First-principles data

compound  space group  case  method  remark  result  measured
Cd4S2SeTe  Cm  -2% biaxial strain in the (001) plane  GGA-PBEsol  -  theoretical band gap 0.32 eV  -
RuO2  P42/mnm  +1% biaxial strain in the (001) plane  DFT-LDA  -  theoretical band gap 0.00 eV  unstrained RuO2 (rutile, P42/mnm): band gap 0 eV (metallic, no gap)
TaCr3VN5  Cm  +2.4% uniaxial strain along [010]  MACE-MPA-0 (machine-learned potential)  -  volume 9.0 Å³ per atom  -
cubic BaZrO<sub>3</sub>  Pm-3m  -  GW (G₀W₀@PBEsol)  -  theoretical band gap 4.68 eV  band gap 5.0 eV (perovskite, powder, optical spectroscopy)
CuZn<sub>5</sub>O<sub>6</sub>  P3m1  -  WC  -  largest spin moment on one atom 0.001 μB  -
HfReS<sub>2</sub>Se<sub>2</sub>  -  ultrathin sheet  r²SCAN  -  density of states within about 0.2 eV of the Fermi level 0.232 states/eV per atom  -
Zr3Ag3Hg2  Pmm2  at 8 GPa  r²SCAN  -  density of states within about 0.2 eV of the Fermi level 0.525 states/eV per atom  -
BiInGa2O6  R3  -  PBE0@PBE  -  theoretical band gap 3.65 eV  -
19H-SiC  P3m1  -  CHGNet 0.3.0+D3(BJ) (machine-learned potential)  -  volume 10.3 Å³ per atom  volume 10.34 Å³/atom (diffraction)
CoFe  Cmmm  -  GGA-PBE  -  density of states within about 0.2 eV of the Fermi level 0.834 states/eV per atom; mean Fermi velocity 3.791 10⁵ m/s; spin polarisation near the Fermi level -63.33 %; largest spin moment on one atom 2.581 μB  CoFe (CuZn type, Pm-3m): ordered moment 3 μB (for Fe, ordered state)
PtPd<sub>2</sub>NiSi<sub>4</sub>  Pm  -  GGA-PBE  -  lattice constant a 5.519 Å; lattice constant b 3.503 Å; lattice constant c 5.985 Å; density 8.309 g/cm³; mean distance to the nearest neighbour 2.395 Å; β of the conventional cell 90.27 °  -
W<sub>6</sub>RhPt  P4/mmm  -1% (001) biaxial strain  LAK  -  density of states within about 0.2 eV of the Fermi level 0.767 states/eV per atom  -
rh-In<sub>2</sub>O<sub>3</sub>  -  (0001) biaxial strain, ε<sub>∥</sub> = +2%, ε<sub>⊥</sub> = 0  GGA-PBE  -  mean distance to the nearest neighbour 2.192 Å; shortest distance from O to its first shell of neighbours 2.192 Å; longest distance from O to its first shell of neighbours 2.317 Å  -
V2WTiO8  Pm  on the lattice of Nb2WTiO8  TPSS  -  density of states within about 0.4 eV of the Fermi level 0.313 states/eV per atom; spin polarisation near the Fermi level 73.17 %; largest spin moment on one atom 1.693 μB  -
CdSnZn<sub>2</sub>O<sub>4</sub>  Imm2  at a pressure of 7.5 GPa  PBE+D3(BJ)  -  volume 13.2 Å³ per atom  -
Mn<sub>3</sub>Co  P4/mmm  -  GGA-PBE  doubtful  volume 11.7 Å³ per atom  -